First-principles data

With DFT-PBE, we obtain for LuNi<sub>5</sub> (space group P6/mmm, hexagonal) (+2% [1-100] uniaxial strain) a V/N of 13.5 Å³/atom. As measured, unstrained LuNi5 (P6/mmm) has a volume of 13.39 Å³/atom (diffraction).

Calculations on WSe<sub>3</sub> (space group P6/mmm, hexagonal) with DFT-PBEsol yield a V/N of 31.8 Å³/atom.

With PBE+D3(BJ), we obtain for ordered MoS<sub>1.5</sub>Te<sub>0.5</sub> (space group P-3m1, trigonal) a V/N of 18.9 Å³/atom.

Calculations on ordered In<sub>1.5</sub>Ga<sub>0.5</sub>O<sub>3</sub> (space group R3, rhombohedral) with SevenNet-0+D3(BJ) (machine-learned potential) yield a V/N of 12.2 Å³/atom.

Calculations on Be<sub>3</sub>ZnO<sub>3</sub>Se (space group Pm, monoclinic) with SevenNet-0 (machine-learned potential) yield a V/N of 11.5 Å³/atom.

Calculations on hexagonal Gd<sub>2</sub>O<sub>3</sub> with DFT-PBE yield a V/N of 14.5 Å³/atom. When Gd2O3 (Ia-3) is measured, the volume is 15.70 Å³/atom (diffraction).

With PET-OMAD-S (machine-learned potential), we obtain for Ta<sub>3</sub>VO<sub>10</sub> (space group Amm2, orthorhombic) ((001) plane strained biaxially by -1.6%) a V/N of 16.0 Å³/atom.

With DFT-r2SCAN, we obtain for PbSn (space group Pm-3m, cubic) a V/N of 29.3 Å³/atom.